Simulation summary

tetragonal ordered Mg0.6Hg0.4Te (I-4m2, no. 119) | mTASK | computed bandgap: 1.53 eV
orthorhombic V3NiGe2Si2 (Pmm2, no. 25) | r²SCAN | formation enthalpy: -0.20 eV atom⁻¹
orthorhombic Cd2Pb2S2SeTe (Amm2, no. 38) | GGA-PBEsol | cell volume per atom: 30.7 Å3/atom
tetragonal BaAg2As2 (I4/mmm, no. 139) | LDA | cell volume per atom: 22.0 Å3/atom; vs measured: volume = 23.02 Å³/atom (295 K, diffraction)
orthorhombic Mg2AgAlS4 (Aem2, no. 39) | LDA (remark: doubtful: it includes the strain energy of another functional's geometry) | relative energy vs. I-42m ordering: 24.34 meV/atom
monoclinic Sc6Mn3AlGa2C3 (C2/m, no. 12), -2.4% uniaxial strain along [100], other dimensions held | r²SCAN | average nearest-neighbour interatomic distance: 2.203 Å | minimum distance from C to its nearest neighbors: 1.817 Å | longest center-to-vertex distance in the C coordination polyhedron: 1.822 Å
monoclinic MnCo2Fe8 (C2/m, no. 12) | MEAM (force field) | lowest optical-branch frequency at the BZ center (negative for an imaginary mode): 115.7 cm-1
cubic V7Rh (Im-3m, no. 229) | r2SCAN+SOC | density of states within about 0.2 eV of the Fermi energy: 1.204 states/eV per atom
PuSe2 (P4/nmm), +0.5% biaxial strain in the (001) plane | TASK | density of states within about 0.2 eV of the Fermi energy: 0.906 states/eV per atom | spin polarization near the Fermi level: 85.99 % | highest spin magnetic moment among all atomic sites: 5.171 μ_B
tetragonal Tl5Sn3 (P4/mmm, no. 123) | HSE (remark: doubtful: it relaxed to a cell whose proportions differ from the given one's by over 8%) | bulk elastic modulus: 30 GPa
monoclinic YScC3N6 (Cm, no. 8) | TASK | absorption edge at α = 10 μm⁻¹: 4.065 eV | optical reflectivity at a wavelength of 589 nm: 13.98 % | optical constant n at 589 nm: 2.194 | extinction coefficient κ (λ = 589 nm): 0.000 | optical constant n at 193 nm: 1.998 | extinction coefficient κ (λ = 193 nm): 1.091
hexagonal ZrCuGa (P63/mmc, no. 194) | OFR2 | formation enthalpy: -0.47 eV atom⁻¹